Calculated properties

Ti8Sn15TeO48 in Cmm2 by HSE06 → cell volume per atom 11.5 Å^3/atom
Ge3N4 in P63/m by r2SCAN → G-modulus 76 GPa, modulus of elasticity in tension 190 GPa; vs observed: Ge3N4 (γ, spinel, Fd-3m): shear modulus = 141 GPa (nanoindentation)
GaTi4VO12 in Pmma by r2SCAN+rVV10 → calculated band gap 0.77 eV
CuBe2GaTe4 in I-42m, (101) surface by r2SCAN+rVV10 → surface energy per unit area 0.66 J m-2
monoclinic AlNi10V3 in C2/m by r2SCAN → maximum magnetic moment on an individual atom 0.46 Bohr magnetons, magnetic polarization J 0.00 T, magnitude of the spin polarization at the Fermi level 0.00 %
CaAgZnAs2 in P3m1, (0001) surface, sites: 1 by RPA, on RPBE's structures → ΔE_H* (RPA) -0.41 eV
cubic V4Al3FePb4Ca4O24 in P-43m by HSE06 → calculated band gap 2.17 eV
orthorhombic Ta3TiSi2 in F222, (101) slab by r2SCAN → surface energy per unit area 2.59 J m-2
orthorhombic VCuK2Se4 in Fddd by r2SCAN+rVV10 → cell volume per atom 26.9 Å^3/atom; vs observed: volume = 27.39 Å³/atom (293 K, diffraction)
orthorhombic SnPtK in Pnma by r2SCAN → formation enthalpy -0.43 eV atom⁻¹
monoclinic TiScCuO4 in C2/m, (110) slab, on: cation by r2SCAN+U → cation-site CO adsorption energy -0.50 eV, cation-site H2O adsorption energy -0.91 eV, CO adsorption energy minus H2O adsorption energy on a metal/metalloid cation 0.42 eV
BaLaAlTiO6 in Pmmm, (010) surface by r2SCAN → surface energy per unit area 1.39 J m-2
epsilon-Co3N by r2SCAN → maximum magnetic moment on an individual atom 1.35 Bohr magnetons, magnetic polarization J 0.00 T, magnitude of the spin polarization at the Fermi level 0.00 %, E(lowest non-FM order) − E(FM) -21 meV per magnetic atom
triclinic GeNb2Te4 in P-1 by r2SCAN+rVV10 → compression modulus 39 GPa
rhombohedral IrSc3O6 in R-3 by r2SCAN → compression modulus 197 GPa
orthorhombic NbCsTeO6 in Imma, (301) slab by r2SCAN (remark: may be polar) → surface energy per unit area 1.16 J m-2
trigonal In2SeS in P3m1 by rev-vdW-DF2 → formation enthalpy -0.41 eV atom⁻¹
triclinic LiLa7Ni8O32 in P1 by HSE06 → cell volume per atom 13.0 Å^3/atom
LuY2CuO6 in P-1 by r2SCAN → compression modulus 159 GPa
trigonal Zn2CuTmO4 in P-3m1, (10-10) slab by r2SCAN (remark: 4f levels left out) → ionization potential 4.58 eV
orthorhombic PtHf2N in Cmcm by r2SCAN → mass per unit volume 15.76 g/cm3, energy above the lowest-energy combination of other phases 118 meV/atom, cohesive energy 7.30 eV atom⁻¹, electronic density of states at the Fermi level N(EF) 0.60 per eV per atom
rhombohedral Al3NiHf2 in R-3m by r2SCAN, from the Fermi surface → average plasma frequency ωp 2.32 eV
YMgPd2 in Fm-3m by r2SCAN → compression modulus 96 GPa
monoclinic Th5LaCs2O11N in Pm by HSE06 → calculated band gap 2.81 eV